Calculated properties

Crystal & Symmetry & observed & Theory & Volume per atom [A^3/atom] \\
\hline
cubic HfPbO₃ & Pm3̄m & HfPbO3 (Pbam): volume = 14.12 Å³/atom (diffraction) & PBE & 14.1 \\